First-principles data

We ran DFT (r2SCAN) on RbLiN2 in Pmmm and found that its density is 2.48 g/cm³, its energy above competing phases is 210 meV/atom, its cohesive energy is 3.04 eV/atom and its states at Fermi level is 0.36 per eV per atom.

We ran DFT (r2SCAN) on ReV11Si4 in I-42m, #121 and found that its density is 6.95 g/cm³, its cohesive energy is 5.40 eV/atom and its states at Fermi level is 1.174 per eV per atom.

We ran DFT (r2SCAN) on CdInGaGeN4 in P1 and found that its density is 6.67 g/cm³, its energy above competing phases is 42 meV/atom and its cohesive energy is 3.87 eV/atom.

When AgCaI3 in C2/c, #15 is calculated with DFT (r2SCAN), the density is 4.43 g/cm³, the energy above competing phases is 23 meV/atom and the cohesive energy is 2.97 eV/atom.

When AgCuP2S2 in P31 is calculated with DFT (r2SCAN), the density is 4.37 g/cm³, the energy above competing phases is 35 meV/atom and the cohesive energy is 3.46 eV/atom.

We ran DFT (r2SCAN) on La7Mg2N8 in P-3m1 and found that its density is 6.36 g/cm³, its energy above competing phases is 19 meV/atom, its cohesive energy is 5.45 eV/atom and its states at Fermi level is 0.16 per eV per atom.

We ran DFT (r2SCAN) on w-BN in P63mc, #186 and found that its density is 3.49 g/cm³, its energy above competing phases is 78 meV/atom and its cohesive energy is 6.79 eV/atom. In the lab, it shows a density of 3.49 g/cm³ (w-BN, wurtzite-like). In the lab, BN (F-43m) shows a cohesive energy of 6.76 eV per atom (with the zero-point energy taken out).

When Li2La2Pr4Ga in I4/mmm is calculated with DFT (PBEsol), the density is 5.94 g/cm³, the energy above competing phases is 89 meV/atom and the states at Fermi level is 1.30 per eV per atom.

When Au2Ta in I4/mmm, #139 is calculated with r2SCAN+rVV10, the density is 18.63 g/cm³, the energy above competing phases is 123 meV/atom, the cohesive energy is 5.30 eV/atom and the states at Fermi level is 0.53 per eV per atom.

We ran hybrid DFT (HSE06) on CaLuTaN3 in C2/m and found that its density is 9.81 g/cm³ and its energy above competing phases is 67 meV/atom.

When SrCaCrP2O8 in P-1, #2 is calculated with r2SCAN+U, the density is 3.73 g/cm³ and the energy above competing phases is 34 meV/atom.

When NaPO2F2 in C2/c, #15 is calculated with r2SCAN+rVV10, the density is 2.65 g/cm³, the energy above competing phases is 30 meV/atom and the cohesive energy is 4.68 eV/atom.